Calculated properties

When the In₃RhCa₃Ge₂ (101̄0) surface (P6̄2m) (d_slab = 19.0 Å) is calculated with WC, the electronic density of states near the Fermi level (within about 0.2 eV) is 0.648 states/eV per atom. We ran r²SCAN+rVV10 on a 2D sheet of Pb₂KC₂O₆F (P6₃/mmc) (1-layer-thick film) and found that its CBM effective mass is 1.47 m0. When gallium (Cmcm) is calculated with r2SCAN, the atomic volume is 18.1 Å^3/atom. Measurements on Ga (Cmcm) find a volume of 18.68 Å³/atom (257 K, diffraction). When the magnesium boron nitride (1 1 0) surface (P4/mmm) (d_slab = 6.5 Å) is calculated with HSE12s, the valence band maximum below the vacuum level is 4.46 eV. When a 2D sheet of manganese(II) fluorosulfate (P3̄) (2 layers thick) is calculated with HSE06+D3(BJ), the total magnetic moment per atom is 0.45 μ_B/atom. When a neutral gallium vacancy in Ga₂InScN₄ (C2/m) (cell size N_atoms = 32) is calculated with PBEsol (remark: doubtful: the moment doesn't fit the electron count, so bands are partly filled on this k-mesh), the theoretical largest Eg near the Fermi energy is 1.617 eV and the theoretical energy gap between occupied and unoccupied states is 0.000 eV. We ran PBEsol on Cu₃PtCo₃ (R3m) and found that its theoretical E_gap is 0.00 eV. When an iodine-on-sulfur substitution (site 1 of 6) in In₂Na₂SiS₆ (Cc) (sublattice concentration 1/24) is calculated with PET-OMat-S+D3(BJ) (machine-learned potential), the energy of substitution is 0.57 eV. We ran r2SCAN on BiCrO3 (Pnma) (remark: not the ground state) and found that its theoretical largest Eg near the Fermi energy is 1.599 eV and its theoretical energy gap between occupied and unoccupied states is 1.599 eV. Measurements on BiCrO3 (C2/c) find a band gap of 2.7 eV (approximate value). We ran r2SCAN on the YKTe₂ (101̄0) surface (R3̄m) (d_slab = 7.7 Å) and found that its average nearest-neighbor distance ⟨dNN⟩ is 3.066 Å, its slab thickness d between the centres of the outermost atoms is 8.997 Å and its minimum atomic pair distance r_min is 2.783 Å. When the (100) surface of MgNi2Si2 (I4/mmm) (5.7 Å film) is calculated with HSE12s, the theoretical E_gap is 0.00 eV. We ran DD-RSH-CAM on Ca₉TeSe₂C₉ (P6̄2m) and found that its theoretical E_gap is 2.20 eV. We ran LDA on the SnPb₂STe₂ (112̄0) surface (P3̄m1) (d_slab = 4.4 Å) (remark: doubtful: it includes the strain energy of another functional's geometry) and found that its γ_surf is 0.33 J m-2. When the (100) surface of KCaAs (P4/nmm) (10.1 Å film) is calculated with r²SCAN+D3(BJ), the valence band maximum below the vacuum level is 3.31 eV. When the PbMgF₆ (112̄0) surface (R3̄) (d_slab = 13.3 Å) is calculated with PBEsol, the valence band maximum below the vacuum level is 9.37 eV. We ran HSEsol+SOC on Y4CBiSb (Cmcm) (remark: doubtful: it includes the strain energy of another functional's geometry) and found that its excess enthalpy over a mechanical mixture of I4/mmm Y₄CSb₂ and I4/mmm Y₄CBi₂ is 2.141 meV/atom. We ran r2SCAN on Bi₂Au₇CdPd₈ (Cm) and found that its atomic volume is 17.3 Å^3/atom. We ran LDA on Ru₂YCP (Cmcm) and found that its electronic density of states near the Fermi level (within about 0.4 eV) is 0.374 states/eV per atom. When neutral interstitial oxygen in Pb₂AgLiCl₆ (R3) (40-atom supercell, elemental reference states) is calculated with HSE06 (remark: doubtful: it includes the strain energy of another functional's geometry), the energy of formation is 1.20 eV. When the Zn₅Pt₆Mn (0 1 0) surface (Cmmm) (d_slab = 6.0 Å) is calculated with HSE06 (remark: not the ground state), the electron work function is 4.71 eV. We ran HSE06 on the (110) surface of Mg2V2O7 (C2/m) (15.1 Å film) and found that its valence band maximum below the vacuum level is 8.55 eV. When a germanium-on-tantalum substitution in VTaO₅ (Pnma) (sublattice concentration 1/4) is calculated with r2SCAN, the energy of substitution is 7.46 eV. When Ge substituting for Al in Sr2CaPt7Al2 (C2/m) (1 in 6) is calculated with OFR2, the electronic density of states near the Fermi level (within about 0.4 eV) is 0.385 states/eV per atom. We ran WC on RuRh2Co (P4/mmm) and found that its electronic density of states near the Fermi level (within about 0.2 eV) is 1.171 states/eV per atom, its average Fermi velocity is 3.973 10⁵ m/s, its near-EF spin polarization is -20.72 % and its maximum site-projected spin moment is 1.635 μB.